First-principles data

At the PBE+rVV10L level, Hf3VCN3 in Amm2 (+4.5% [010]/[001] shear strain) shows a net moment of 0.12 μB per atom. According to DFT-PBEsol, ordered W0.75Mo0.25Ge0.25Si1.75 in Imm2 has a theoretical band gap of 0.00 eV. According to DFT (LDA), CaZnO2 in P3m1 ((11-20) biaxial strain, ε = -3%) has a lowest optical phonon at the zone centre (negative if imaginary) of 105.2 cm⁻¹, a mean electronic relative permittivity of 4.234 and a long-wavelength refractive index (mean over directions) of 2.058. According to PET-OMat-S (machine-learned potential), Sn2GeC7 in Imm2 has a lowest optical phonon at the zone centre (negative if imaginary) of -112.7 cm⁻¹. At the PBEsol+U level, RuVO4 in Cmmm shows a density of states within about 0.2 eV of the Fermi level of 0.565 states/eV per atom. At the DFT-PBE level, ordered In0.5Al0.5As0.5Sb0.5 in Pmm2 shows an energy of formation of -0.23 eV per atom. According to DFT-PBE, Ba2BiNbO6 in P4/mmm has a density of states within about 0.2 eV of the Fermi level of 0.130 states/eV per atom. At the DFT-PBEsol level, ScLuO3 in P3m1 shows a volume of 11.5 Å³ per atom. According to DFT-PBE, orthorhombic tridymite (SiO2) in C2221 ((001) biaxial strain, ε = -2%) has a lattice constant a of 4.942 Å, a lattice constant b of 8.719 Å, a lattice constant c of 8.402 Å, a density of 2.205 g/cm³, a mean distance to the nearest neighbour of 1.620 Å and a shortest distance from Si to its first shell of neighbours of 1.615 Å. In experiments on SiO2 (C2221), a = 5.034, b = 8.755, c = 8.212 Å (diffraction, on the paper's own axes). In experiments on unstrained SiO2 (α-tridymite, C2221), the density is 2.26 g/cm³ (natural mineral). According to DFT (r2SCAN), ordered W0.5Mo0.5O3 in Imma ((100) biaxial strain, ε = +0.5%) has a theoretical smallest direct gap of 0.476 eV. At the DFT-PBEsol level, SrTiSn2Si2 in Amm2 shows a density of states within about 0.2 eV of the Fermi level of 0.702 states/eV per atom. According to DFT (LDA), ZrSi2O6 in C222 has a theoretical smallest direct gap of 5.237 eV. At the WC level, SnGeSiO6 in P2 shows a theoretical smallest direct gap of 2.610 eV. According to RPBE, a two-dimensional structure of GeSb2SeTe3 (remark: doubtful) has an ionization potential of 4.83 eV. At the DFT-PBEsol level, CoNi2Si6 in Immm (uniaxial strain ∥ [100]: -3%) shows a lattice constant a of 3.666 Å, a lattice constant b of 5.437 Å, a lattice constant c of 11.34 Å, a density of 5.067 g/cm³, a mean distance to the nearest neighbour of 2.293 Å and a shortest distance from Co to its first shell of neighbours of 2.284 Å. At the DFT (r2SCAN) level, InSc2BN4 in Cm ((010) biaxial strain, ε = -0.75%) shows a theoretical band gap of 1.20 eV.